Calculated properties

Within the study of adsorption in the RPA (on RPBE's orbitals and structures), the (111) surface of ScIr7 [Fm-3m] is found to have a ΔE_RPA(top − best non-top site) for CO of -0.18 eV.
Within RPA on RPBE's orbitals, for r²SCAN's lowest face, Zr2Au [I4/mmm] is found to have a RPA surface energy of 1.81 J/m^2.
A neutral vacancy on the O sublattice in orthorhombic Nb3 O12 Ta2 [Pbcn, #60] was studied in r²SCAN, where its ΔM_tot per vacancy equals 1.97 μB.
Within r²SCAN, orthorhombic Ga2 N1 Ta4 (101) [Pbam, #55] is found to have a WF of 3.9 eV.
Within r²SCAN+rVV10, monoclinic Bi1 Na1 O2 [C2/c, #15] is found to have a shear modulus of 26 GPa and a Young's modulus of 67 GPa.
monoclinic Ge4 Se6 Si1 [Cc, #9] was studied in HSE06, where its calculated bandgap energy equals 1.7 eV.
tetragonal Cu2 La3 [I4/mmm, #139] was studied in r²SCAN, where its compression modulus equals 41 GPa.
Within r²SCAN, the (001) surface of WO3 [P4/nmm] is found to have a surface energy per unit area of 0.4 J/m^2.
Within HSEsol, Pb7CdAl16Te32 [I422] is found to have a calculated bandgap energy of 1.1 eV.
BaCu2Se2 [Pnma] was studied in r²SCAN, where its crystal density equals 6.47 g/cm3, its energy above the lowest-energy combination of other phases equals 1 meV atom⁻¹ and its atomization energy per atom equals 4.03 eV/atom.
Within r²SCAN, orthorhombic Mg1 O4 Os1 [Cmmm, #65] is found to have an average volume per atom of 11 Å^3/atom.
Experiment gives BiOF (P4/nmm) a band gap of 3.93 eV (powder, diffuse reflectance). zavaritskite (BiOF) [P4/nmm, #129] was studied in HSE06, where its calculated lowest direct bandgap equals 4.51 eV.